## MnRu4Ga3 [Im-3m]
r²SCAN results
maximum atomic magnetic moment μ_max: 3.42 μ_B
saturation magnetisation μ_0M_s: 0.31 T
magnitude of the spin polarization at the Fermi level: 19 %
energy advantage of parallel spin alignment over the best alternative arrangement: 79 meV per magnetic atom

## cubic spinel ZnV2O4
r²SCAN results
remark: the magnetic order is undecided
maximum atomic magnetic moment μ_max: 1.44 μ_B
saturation magnetisation μ_0M_s: 0.00 T
experiment: ordered moment = 0.8 μB (for V)

## monoclinic NaFeAs2O7 [P21/c]
HSE results
maximum atomic magnetic moment μ_max: 4.07 μ_B
saturation magnetisation μ_0M_s: 0.00 T
energy advantage of parallel spin alignment over the best alternative arrangement: -14 meV per magnetic atom

## orthorhombic tantalum iron aluminum silicide Ta3Fe3AlSi5 [Immm]
r²SCAN results
maximum atomic magnetic moment μ_max: 1.51 μ_B
saturation magnetisation μ_0M_s: 0.00 T
magnitude of the spin polarization at the Fermi level: 0.00 %
energy advantage of parallel spin alignment over the best alternative arrangement: -15 meV per magnetic atom

## monoclinic V2P5O16 [P2/c]
r²SCAN results
remark: the magnetic order is undecided
maximum atomic magnetic moment μ_max: 1.18 μ_B
saturation magnetisation μ_0M_s: 0.11 T
magnitude of the spin polarization at the Fermi level: 100 %
energy advantage of parallel spin alignment over the best alternative arrangement: 0.0 meV per magnetic atom

## rhombohedral BaBi3Fe3TiO12 [R3]
r²SCAN results
maximum atomic magnetic moment μ_max: 3.83 μ_B
saturation magnetisation μ_0M_s: 0.00 T
energy advantage of parallel spin alignment over the best alternative arrangement: -195 meV per magnetic atom

## trigonal NiAs2O6 [P-31m]
r²SCAN results
maximum atomic magnetic moment μ_max: 1.71 μ_B
saturation magnetisation μ_0M_s: 0.00 T
energy advantage of parallel spin alignment over the best alternative arrangement: -11 meV per magnetic atom
experiment: ordered moment = 2.11 μB (for Ni)

## orthorhombic ThCo2Ni3 intermetallic [Cmmm]
revTPSS results
maximum atomic magnetic moment μ_max: 1.31 μ_B
saturation magnetisation μ_0M_s: 0.44 T
magnitude of the spin polarization at the Fermi level: 40 %
energy advantage of parallel spin alignment over the best alternative arrangement: 11 meV per magnetic atom

## tetragonal holmium cobalt gallium germanide HoCoGa3Ge [I4/mmm]
r2SCAN+rVV10 results
remark: 4f moments left out; the magnetic order is undecided
maximum atomic magnetic moment μ_max: 0.89 μ_B
saturation magnetisation μ_0M_s: 0.08 T
magnitude of the spin polarization at the Fermi level: 1 %
energy advantage of parallel spin alignment over the best alternative arrangement: 0.0 meV per magnetic atom

## monoclinic magnesium hafnium molybdenum oxide Mg16Hf7MoO32 [C2/m]
r²SCAN results
remark: the magnetic order is undecided
maximum atomic magnetic moment μ_max: 1.09 μ_B
saturation magnetisation μ_0M_s: 0.03 T
energy advantage of parallel spin alignment over the best alternative arrangement: 0.0 meV per magnetic atom

## MgMnO3 ilmenite
r2SCAN+rVV10 results
maximum atomic magnetic moment μ_max: 2.49 μ_B
saturation magnetisation μ_0M_s: 0.00 T
energy advantage of parallel spin alignment over the best alternative arrangement: -2 meV per magnetic atom
experiment: ordered moment = 2.527 μB (for Mn, 3 K, powder neutron diffraction)

## trigonal manganese tantalum oxide Mn4Ta2O9 [P-3c1]
r²SCAN results
maximum atomic magnetic moment μ_max: 4.14 μ_B
saturation magnetisation μ_0M_s: 0.00 T
energy advantage of parallel spin alignment over the best alternative arrangement: -66 meV per magnetic atom
experiment: ordered moment = 4.8 μB (trigonal corundum-derived, for Mn, 1 K, powder neutron diffraction)

## triclinic Sr7Ti6Ir2VO24 [P1]
HSE results
remark: the magnetic order is undecided
maximum atomic magnetic moment μ_max: 1.54 μ_B
saturation magnetisation μ_0M_s: 0.02 T
energy advantage of parallel spin alignment over the best alternative arrangement: 0.0 meV per magnetic atom

## orthorhombic Fe3B
r²SCAN results
maximum atomic magnetic moment μ_max: 2.67 μ_B
saturation magnetisation μ_0M_s: 2.10 T
magnitude of the spin polarization at the Fermi level: 22 %
energy advantage of parallel spin alignment over the best alternative arrangement: 220 meV per magnetic atom
experiment: Fe3B (tetragonal, I-4): saturation magnetisation = 1.62 T (298 K)

## orthorhombic scandium gallium technetium oxide Sc11Ga20TcO48 [F222]
r²SCAN results
remark: the magnetic order is undecided
maximum atomic magnetic moment μ_max: 2.59 μ_B
saturation magnetisation μ_0M_s: 0.05 T
energy advantage of parallel spin alignment over the best alternative arrangement: 0.0 meV per magnetic atom

## orthorhombic FeNi5Al2 intermetallic [Pbam]
r²SCAN results
maximum atomic magnetic moment μ_max: 2.91 μ_B
saturation magnetisation μ_0M_s: 0.53 T
magnitude of the spin polarization at the Fermi level: 56 %
energy advantage of parallel spin alignment over the best alternative arrangement: 20 meV per magnetic atom

## monoclinic zinc tungsten technetium nitride Zn17W18TcN36 [Cm]
r²SCAN results
remark: the magnetic order is undecided
maximum atomic magnetic moment μ_max: 0.61 μ_B
saturation magnetisation μ_0M_s: 0.02 T
energy advantage of parallel spin alignment over the best alternative arrangement: 0.0 meV per magnetic atom

## Mn7ZnN2 [P4/mmm]
optB86b-vdW results
maximum atomic magnetic moment μ_max: 2.76 μ_B
saturation magnetisation μ_0M_s: 0.52 T
magnitude of the spin polarization at the Fermi level: 44 %

## orthorhombic iron cobalt silicide Fe3Co3Si2 [Pmmm]
r²SCAN results
maximum atomic magnetic moment μ_max: 2.95 μ_B
saturation magnetisation μ_0M_s: 1.47 T
magnitude of the spin polarization at the Fermi level: 49 %
energy advantage of parallel spin alignment over the best alternative arrangement: 110 meV per magnetic atom
experiment: Fe1.5Co1.5Si (alloy, Fm-3m): saturation moment per atom = 1.405 μB (1.8 K, SQUID magnetometry)

## tetragonal yttrium scandium bismuth oxide YScBiO [P4/nmm]
r2SCAN+rVV10 results
remark: the magnetic order is undecided
maximum atomic magnetic moment μ_max: 0.61 μ_B
saturation magnetisation μ_0M_s: 0.13 T
magnitude of the spin polarization at the Fermi level: 64 %
energy advantage of parallel spin alignment over the best alternative arrangement: 3 meV per magnetic atom

## o-MoRuP
r2SCAN+rVV10 results
maximum atomic magnetic moment μ_max: 0.48 μ_B
saturation magnetisation μ_0M_s: 0.00 T
magnitude of the spin polarization at the Fermi level: 0.00 %
energy advantage of parallel spin alignment over the best alternative arrangement: -8 meV per magnetic atom

## CrIr2Zn [P4/mmm]
r²SCAN results
maximum atomic magnetic moment μ_max: 2.37 μ_B
saturation magnetisation μ_0M_s: 0.00 T
magnitude of the spin polarization at the Fermi level: 0.00 %
energy advantage of parallel spin alignment over the best alternative arrangement: -181 meV per magnetic atom

## Zn15CoV16O48 [P1]
r2SCAN+U results
remark: the magnetic order is undecided
maximum atomic magnetic moment μ_max: 2.46 μ_B
saturation magnetisation μ_0M_s: 0.26 T
energy advantage of parallel spin alignment over the best alternative arrangement: 0.0 meV per magnetic atom

## trigonal TbCrTeO6 [P-31c]
r2SCAN+U results
remark: 4f moments left out
maximum atomic magnetic moment μ_max: 2.43 μ_B
saturation magnetisation μ_0M_s: 0.00 T
energy advantage of parallel spin alignment over the best alternative arrangement: -5 meV per magnetic atom

## tetragonal HfAu2 intermetallic [I4/mmm]
r²SCAN results
remark: the magnetic order is undecided
maximum atomic magnetic moment μ_max: 0.09 μ_B
saturation magnetisation μ_0M_s: 0.04 T
magnitude of the spin polarization at the Fermi level: 27 %

## hexagonal zirconium manganese gallium silicide ZrMn6GaSi5 [P-6m2]
r²SCAN results
maximum atomic magnetic moment μ_max: 2.28 μ_B
saturation magnetisation μ_0M_s: 0.00 T
magnitude of the spin polarization at the Fermi level: 0.00 %
energy advantage of parallel spin alignment over the best alternative arrangement: -4 meV per magnetic atom

## Sc4V23GaGe24 [C2]
r²SCAN results
maximum atomic magnetic moment μ_max: 0.53 μ_B
saturation magnetisation μ_0M_s: 0.00 T
magnitude of the spin polarization at the Fermi level: 2 %

## trigonal zinc gallium vanadium oxide ZnGa8V7O24 [P-3m1]
r2SCAN+U results
remark: the magnetic order is undecided
maximum atomic magnetic moment μ_max: 1.59 μ_B
saturation magnetisation μ_0M_s: 0.37 T
energy advantage of parallel spin alignment over the best alternative arrangement: 0.0 meV per magnetic atom

## tetragonal CuRh2O4
HSE results
maximum atomic magnetic moment μ_max: 0.72 μ_B
saturation magnetisation μ_0M_s: 0.00 T
energy advantage of parallel spin alignment over the best alternative arrangement: -4 meV per magnetic atom
experiment: ordered moment = 0.56 μB (tetragonally distorted spinel, powder, for Cu, 4 K, neutron scattering)

## Cr2Rh4C [P-3m1]
r²SCAN results
maximum atomic magnetic moment μ_max: 0.94 μ_B
saturation magnetisation μ_0M_s: 0.00 T
magnitude of the spin polarization at the Fermi level: 0.00 %
energy advantage of parallel spin alignment over the best alternative arrangement: -29 meV per magnetic atom

## triclinic cobalt zirconium oxide CoZr7O16 [P1]
r²SCAN results
maximum atomic magnetic moment μ_max: 0.75 μ_B
saturation magnetisation μ_0M_s: 0.04 T

## tetragonal barium niobium oxide Ba2NbO4 [I4/mmm]
r²SCAN results
maximum atomic magnetic moment μ_max: 0.25 μ_B
saturation magnetisation μ_0M_s: 0.00 T
magnitude of the spin polarization at the Fermi level: 0.00 %
energy advantage of parallel spin alignment over the best alternative arrangement: -10 meV per magnetic atom